Computed values

r2SCAN+rVV10 predicts that ordered MoS0.5Se1.5 (Pmn2_1) (-2.4% biaxial strain in (001), no Poisson relaxation) has a calculated band gap of 0.97 eV.

DFT-LDA predicts that MnZn (Pm-3m) (remark: doubtful) has a mean Fermi velocity ⟨vF⟩ of 2.574 10⁵ m/s.

r2SCAN+rVV10 gives CoSnH3 (Cmcm) an electronic density of states near the Fermi level (within about 0.2 eV) of 0.372 states/eV per atom.

DFT (PBE) predicts that Al2PAs (Cm) has a calculated min. direct gap of 1.832 eV.

DFT (PBE) predicts that KCu4As2 (R-3m) (biaxial ε∥ = -1.5%, (0001) plane) has a cell parameter a of 4.078 Å, a c-axis lattice parameter of 26.44 Å, a D_calc of 5.796 g/cc, an average nearest-neighbor distance of 2.583 Å, a minimum first-shell distance around Cu of 2.416 Å and a longest Cu–X distance (X = first-shell neighbor) of 3.074 Å. When unstrained KCu4As2 (CaCu4P2 type, R-3m) is measured, a = 4.12, c = 25.956 Å.

DFT (PBE) gives gallium monoarsenide (P6_3/mmc) an average volume per atom of 19.8 Å³/atom. Experiment gives GaAs (F-43m) a volume of 22.59 Å³/atom (diffraction).

r2SCAN+D3(BJ) gives Ruddlesden-Popper distrontium stannate (I4/mmm) (+2.4% biaxial strain in (100), no Poisson relaxation) a calculated band gap of 3.17 eV. Experimentally, unstrained Sr2SnO4 (Cmce) has an optical gap of 4.6 eV (roughly, at an unstated temperature, by optical absorption).

DFT (PBEsol) gives ordered MgS0.5Se0.5 (R-3m) an average volume per atom of 18.8 Å³/atom.

WC predicts that neodymium dioxide (Fm-3m) (pressure: 4 GPa) has a calculated band gap of 0.00 eV.

PET-OMAD-S (machine-learned potential) gives Y3Sc4N7 (Cm) a lowest optical phonon frequency at Γ (imaginary shown as negative) of 145.7 1/cm.

PBE0 gives ScInO3 (P6_3/mmc) a calculated min. direct gap of 4.686 eV.

PBE0@PBE predicts that Hg2ZnTe3 (C2) (biaxial ε∥ = -2%, (100) plane) has a calculated band gap of 1.38 eV.

PBE+U predicts that Sr2GdAs6 (P2_1/c) has a calculated lowest unoccupied minus highest occupied band energy on the Brillouin-zone sampling grid (can exceed the band gap, 0 if smaller than 0.1 eV) of 0.00 eV.

DFT (PBE) gives CaTbFe (Pnma) a formation energy of 0.09 eV/atom.

r2SCAN+D3(BJ) predicts that PtTe (R-3m) (biaxial ε∥ = -2.4%, (10-10) plane) has an average volume per atom of 22.2 Å³/atom. Experiment gives unstrained PtTe (R-3m) a volume of 22.65 Å³/atom (diffraction).

DFT-LDA gives TaMoS3Se (P3m1) an electronic density of states near the Fermi level (within about 0.2 eV) of 0.436 states/eV per atom.

vdW-DF-cx predicts that Chevrel-phase NaMo6Se8 (+3% biaxial strain in (10-10), no Poisson relaxation) has an electronic density of states near the Fermi level (within about 0.4 eV) of 0.515 states/eV per atom.

vdW-DF-cx gives AuBr (P42/ncm) a calculated band gap of 1.45 eV.

DFT (PBEsol) gives GaAl2N3 (P3m1) ([0001] axis strained uniaxially by +2%) a me* of 0.24 m₀.

DFT (PBE) gives LiMgP (P4/nmm) a lowest optical phonon frequency at Γ (imaginary shown as negative) of -107.1 1/cm.

DFT (PBE) predicts that Ni4SiGe3 (Pm) has an average volume per atom of 13.5 Å³/atom.

DFT (r2SCAN) gives CoRuNiSi6 (P3m1) a D_calc of 5.335 g/cc, an average nearest-neighbor distance of 2.314 Å, a cell parameter a of 3.819 Å, a c-axis lattice parameter of 9.541 Å and a mean distance d_avg of the 8 nearest atoms from the Ru site of 2.422 Å.

hybrid DFT (HSE06) predicts that Rb2LiLuCl6 (R-3m) (cell parameters taken from Cs2LiLuCl6) has a calculated min. direct gap of 6.519 eV.

PET-MAD-S 1.6 (machine-learned potential) gives PtCu3 (Pm-3m) a GH of 73.16 GPa, a Young's modulus (Voigt–Reuss–Hill average) of 192.3 GPa, a single-crystal elastic constant C11 of 232.8 GPa, a single-crystal elastic constant C12 of 142.2 GPa, a single-crystal elastic constant C44 of 100.9 GPa and an isotropic Poisson ratio (VRH) of 0.314.

MACE-MPA-0+D3(BJ) (machine-learned potential) gives ordered SnSe1.25S0.75 (Cm) a lowest optical phonon frequency at Γ (imaginary shown as negative) of 54.39 1/cm.

revPBE+D3 gives Zn3SSeTe (P3m1) an average volume per atom of 23.2 Å³/atom.

HSE06@PBE gives Li2TaNbO6 (R-3) ([11-20] axis strained uniaxially by -3%) a calculated band gap of 4.74 eV.

DFT (PBEsol) gives Cd2Sn2S3Te (Pmmm) a formation energy of -0.40 eV/atom.

DFT (PBEsol) predicts that Al4P2AsSb (P-42m) has a me* of 0.20 m₀.

DFT (r2SCAN) gives Pb2SbBr (P3m1) a hole effective mass (harmonic mean over directions) of 0.810 m₀.

AM05 predicts that Hf2Zr2C3N (R3m) (under uniaxial strain of +3% in the [0001] direction, other dimensions fixed) has an electronic density of states near the Fermi level (within about 0.2 eV) of 0.172 states/eV per atom.

DFT (PBE) predicts that ScGaAlN3 (I4mm) (-3% biaxial strain in (001), no Poisson relaxation) (remark: doubtful) has a me* of 0.21 m₀.